monoclinic Bi<sub>2</sub>Sb<sub>4</sub>SeTe<sub>8</sub> (Cm), +4.5% equibiaxial strain in (100), other strain components zero | PBE+D3(BJ) (remark: doubtful: the gap is so narrow that the bands may be inverted) | hole mass (harmonic mean over directions) 0.218 m_e
orthorhombic ordered Ta<sub>0.5</sub>Nb<sub>0.5</sub>O<sub>2</sub> (Cmmm), under 5 GPa pressure | r2SCAN meta-GGA | calculated band gap 0.00 eV
rhombohedral LaSc<sub>2</sub>LuO<sub>6</sub> (lanthanum scandium lutetium oxide) (R32) | GGA-PBEsol (remark: doubtful: it includes the strain energy of another functional's geometry) | formation energy -3.50 eV per atom
tetragonal AlAsS<sub>2</sub>Se<sub>2</sub> (P-4) | SCAN | calculated smallest direct gap 1.409 eV
rock-salt indium nitride, fixed ZrN cell | MACE-MPA-0 (machine-learned potential) | shear modulus (Hill average) 117.8 GPa | Young's modulus (Hill average) 303.6 GPa | elastic constant C11 386.0 GPa | elastic constant C12 166.5 GPa | elastic constant C44 123.4 GPa | Poisson's ratio (Hill average) 0.289
monoclinic ordered GaP<sub>0.25</sub>As<sub>0.75</sub> (Pm) | GGA-PBEsol | volume 22.0 Å³ per atom
orthorhombic TiGeO<sub>4</sub> (Cmmm), -1% biaxial strain parallel to (100) | PW91 | energy relative to the unstrained cell 4.117 meV/atom | mean in-plane stress, positive in tension -6.038 GPa
hexagonal silicon carbide (P6<sub>3</sub>/mmc) | non-SCC DFTB (tight binding) | volume 11.5 Å³ per atom [expt.: SiC (R3m): volume = 10.36 Å³/atom (diffraction)]